Simulation summary

monoclinic FrAgSnCl2F4 (C2, #5), (001)-plane biaxial strain: +0.8%
functional: r2SCAN+rVV10
computed lowest direct band-gap energy E_dir: 2.979 eV

FrNa2LiCu2P2 (C2/m)
functional: B3PW91
computed lowest direct band-gap energy E_dir: 1.812 eV
median optical transition energy: 4.319 eV

monoclinic PbS3 (P21/m, #11), at 3 GPa
functional: r2SCANh
remark: doubtful
computed lowest direct band-gap energy E_dir: 0.430 eV

tetragonal ordered ZnSe0.2Te0.8 (I-4, #82), lattice fixed to that of Zn5STe4
functional: GW (G₀W₀@r2SCAN)
computed lowest direct band-gap energy E_dir: 2.526 eV
median optical transition energy: 5.726 eV

Sr4Pb3O10 (I4/mmm), on the lattice of Sr4Sn3O10
functional: hybrid DFT (HSE06)
computed lowest direct band-gap energy E_dir: 2.666 eV

hexagonal Mg2ZnBN3 (P63/mmc, #194), (0001)-plane biaxial strain: -0.75%
functional: DD-PBE0
computed lowest direct band-gap energy E_dir: 2.457 eV

rhombohedral Y3InAlN5 (R3m, #160)
functional: DFT-PBEsol
computed lowest direct band-gap energy E_dir: 1.367 eV

Ba2MgSeO6 (Fm-3m)
functional: hybrid DFT (HSE06)
computed lowest direct band-gap energy E_dir: 2.600 eV
median optical transition energy: 11.31 eV

monoclinic C4H10F4GeS2 (P21/c, #14), at 1.5 GPa
functional: GW (G₀W₀@r2SCAN)
computed lowest direct band-gap energy E_dir: 7.727 eV

tetragonal Al2GeS (I-42d, #122)
functional: B1WC
computed lowest direct band-gap energy E_dir: 2.249 eV
median optical transition energy: 4.752 eV

cubic ordered Mg0.5Zn0.5Co2S4 (F-43m, #216), (111)-plane biaxial strain: -1%
functional: DFT (r2SCAN)
computed lowest direct band-gap energy E_dir: 1.196 eV

monoclinic Cu3AgZn2Si2Te8 (C2, #5), (010)-plane biaxial strain: -0.5%
functional: hybrid DFT (HSE06)
computed lowest direct band-gap energy E_dir: 1.029 eV
median optical transition energy: 4.472 eV

triclinic C6H18N8O6S2 (P-1, #2), (001)-plane biaxial strain: -1.2%
functional: HSEsol
computed lowest direct band-gap energy E_dir: 4.227 eV

trigonal TiSn3SSe7 (P3m1, #156)
functional: r2SCAN+rVV10
computed lowest direct band-gap energy E_dir: 0.470 eV

Li2SnF6 (P-31m)
functional: DFT (r2SCAN)
computed lowest direct band-gap energy E_dir: 6.296 eV

alpha-BaCu2Se2
functional: GW (G₀W₀@r2SCAN)
computed lowest direct band-gap energy E_dir: 1.108 eV
median optical transition energy: 4.438 eV
observed: band gap = 1.63 eV (diffuse reflectance)

triclinic C16H22Br6F2P2Sn (P-1, #2)
functional: DD-PBE0
computed lowest direct band-gap energy E_dir: 3.726 eV

MgGeAs2 (I-42d), -1.2% biaxial strain in the (100) plane
functional: hybrid DFT (HSE06)
computed lowest direct band-gap energy E_dir: 1.595 eV
hole effective mass (harmonic mean over directions): 0.206 mₑ
E_strained − E_unstrained: 2.055 meV per atom
mean in-plane normal stress in the tension-positive convention: -1.086 GPa

triclinic Al3In3Se2S4 (P1, #1)
functional: PBE0
computed lowest direct band-gap energy E_dir: 1.735 eV

2H-WS2
functional: HSE06+D3
computed lowest direct band-gap energy E_dir: 2.358 eV
observed: smallest direct gap = 1.97 eV (spectroscopic ellipsometry)

orthorhombic LaAuS2 (Pnnm, #58)
functional: DFT (r2SCAN)
computed lowest direct band-gap energy E_dir: 1.950 eV

ferroelectric LiTaO3 (R3c)
functional: HSE06@PBE
computed lowest direct band-gap energy E_dir: 5.678 eV
observed: smallest direct gap = 4.9 eV (298 K)

orthorhombic ZnGeN2
functional: WC
computed lowest direct band-gap energy E_dir: 1.864 eV
observed: band gap = 3.2 eV

K2PbMo2O8 (R-3m), on the lattice of Tl2PbMo2O8
functional: DFT-PBEsol
computed lowest direct band-gap energy E_dir: 3.403 eV